First-principles data

| Compound | Space group | Case | measured | Functional | Remark | Result |
|---|---|---|---|---|---|---|
| tetragonal LiTlNiF₆ | P4₂nm | - | - | r2SCAN+U | - | atomic volume 12 Å³/atom |
| MgNi4O8 | R-3m | start: r²SCAN | - | DFT (r2SCAN) | - | r²SCAN bandgap before the G₀W₀ correction 0.46 eV |
| tetragonal MnNi₁₅Zn₄ | P4/mmm | - | - | DFT-r2SCAN | - | magnetization M 0.5 μ_B/atom |
| orthorhombic Rb₂Pd₃Se₄ | Fddd | - | - | r2SCAN+rVV10 | - | B_0 27 GPa |
| orthorhombic GdUTe₄ | Imm2 | - | - | DFT-HSE06 | - | calculated VBM–CBM gap 0.0 eV |
| monoclinic Tl₄Ca₃O₉ | Cm | - | - | r2SCAN0 | - | magnetization M 0.0 μ_B/atom |
| monoclinic Sn(SO₄)₂ | C2/c | temperature: 300 | - | HSE06+D3 | - | κ_L along the highest-κ_L direction (BTE, HSE06, 300 K) 2.40 W/(m K); mean phonon thermal conductivity κ_ph at room temperature for isotopically pure material (Boltzmann transport, HSE06) 1.24 W/(m K); four-phonon scattering fraction for heat-carrying phonons at room temperature (BTE, HSE06) 24.4 %; phonon mean free path at 50% cumulative lattice thermal conductivity at room temperature (BTE, HSE06) 8.7 nm |
| rhombohedral GeAs₂S₄ | R-3m | - | - | HSE06+D3 | - | calculated smallest valence-to-conduction band separation at the same k-point 1.08 eV; crystallographic density D_x 4.35 g/cm^3; decomposition energy (negative if stable) 146 meV atom⁻¹ |
| trigonal Nb₄W₂Mo₃(10-16) surface | P-3m1 | - | - | DFT-r2SCAN | - | E_vac − E_F 3.9 eV |
| orthorhombic GeO | P2₁2₁2₁ | - | - | DFT-HSE06 | - | calculated VBM–CBM gap 1.7 eV |
| In7Te10 | R32 | - | - | DFT-HSE06 | - | calculated VBM–CBM gap 1.8 eV |
| trigonal BaCoTeO₆ | P312 | start: r²SCAN | - | spin-polarised G₀W₀@r2SCAN (with r2SCAN+U's spin-orbit coupling added) | - | fundamental gap from one-shot GW on top of r2SCAN with SOC included 2.00 eV; conduction band edge spin splitting (r2SCAN+G0W0 with SOC) 0.00 eV; position of the lowest empty d state relative to the CBM from r²SCAN-based G₀W₀ with spin-orbit coupling 0.00 eV |
| rhombohedral Li₈Pb₃ | R-3m | - | - | r2SCAN+rVV10 | - | E_form -0.4 eV atom⁻¹ |
| InAlTe3 | Cc | - | - | PBEsol, with HSE06's band energies | - | ambipolar carrier mobility 68.1 cm²/(V s) |
| tetragonal MgTa₂O₆ | P4₂/mnm | - | - | G₀W₀@r2SCAN | - | offset of the lowest direct bandgap above the fundamental bandgap in one-shot GW before excitonic corrections 0.05 eV |
| monoclinic AlVTe₂O₈ | P2₁/c | - | - | r2SCAN+U+rVV10 | - | r2SCAN+U phonon thermal conductivity in the a direction at room temperature from Boltzmann transport theory 2.75 W/(m K); lattice thermal conductivity along the b axis at room temperature (BTE, r2SCAN+U) 3.83 W/(m K); lattice thermal conductivity along the c axis at room temperature (BTE, r2SCAN+U) 3.58 W/(m K); Γ_4ph/Γ_total of heat-carrying phonons at room temperature (r2SCAN+U, BTE) 7.0 %; Λ_50 (r2SCAN+U phonon BTE, 300 K) 35.6 nm; directionally averaged isotopically pure lattice thermal conductivity κ_lat at room temperature from the Boltzmann transport equation with r²SCAN+U 3.25 W/(m K) |
| orthorhombic RbCuZrTe₃ | Cmcm | - | - | DFT-r2SCAN | - | E_form -1.0 eV atom⁻¹ |
| tetragonal Sr₃Al₂O₆ | I4/mmm | - | - | DFT-HSE06 | without LO-TO splitting | highest-frequency Γ mode without LO–TO splitting 747 1/cm |
| trigonal Gd₃As₂Te | P-3m1 | - | - | DFT-r2SCAN | - | E_form -1.8 eV atom⁻¹ |
| hexagonal SmPd₂Al₃ | P6/mmm | - | - | DFT-r2SCAN | - | shear modulus G 68 GPa; elastic modulus 172 GPa |
| Ba2ZnS3 | Pnma | - | band gap 3.18 eV (powder, optical absorption spectrum) | G0W0 with spin-orbit coupling | - | calculated VBM–CBM gap 3.5 eV |
| RbNbO(P2O7) | P21/c | - | - | DFT-r2SCAN | - | shear modulus G 21 GPa; elastic modulus 52 GPa |
| beta-Al₂TiO₅(011) surface | - | - | - | DFT-r2SCAN | - | ionization energy 7.2 eV |
| monoclinic Zn(IO₃)₂ | P2₁ | - | - | Meep, on r2SCAN+U with the gap of HSE06 | - | polarization extinction ratio (PER) of the wire grid at 193 nm 34.3 dB; optical transmission through the wire-grid polarizer (WGP) at 193 nm 27 % |
| tetragonal SrCu₄Sn₂ | I4/mcm | - | - | DFT-PBEsol | - | shear modulus G 36 GPa; elastic modulus 96 GPa |
| beta-V₂O₅ | - | - | V2O5 (Pmmn): cohesive energy 5.68 eV per atom (atomization enthalpy at 298 K, from measured heats, thermochemical cycle); V2O5 (orthorhombic, Pmmn): density 3.35 g/cm³ | r2SCAN+rVV10 | - | crystallographic density D_x 3.87 g/cm^3; decomposition energy (negative if stable) 16 meV atom⁻¹; cohesive energy of the solid 5.94 eV atom⁻¹ |
| tetragonal CaNi₅Si₂ | I4/mmm | spin-orbit: if heavy | - | isotropic Eliashberg theory in r2SCAN | - | superconducting critical temperature T_c from the isotropic Eliashberg equations 0.0 K |
| orthorhombic Y₃GaO₆ | Cmc2₁ | - | - | DFT-HSE06 | - | E_form -3.3 eV atom⁻¹ |
| rhombohedral Na₂Sr₂Ag₁₅(0001) surface | R-3m | - | - | DFT-r2SCAN | - | surface energy 0.7 J/m^2 |
| trigonal FeZrSbO₆ | P312 | - | - | DFT-r2SCAN | - | frequency of the lowest-lying optical mode 119 1/cm |
| orthorhombic ordered MgTe₀.₇₅Se₀.₂₅ | Pmn2₁ | - | - | r2SCAN+rVV10 | - | magnetization M 0.0 μ_B/atom |
| tetragonal Nb₅Si₄(100) surface | P4₁2₁2 | - | - | DFT-r2SCAN | - | surface energy 2.1 J/m^2 |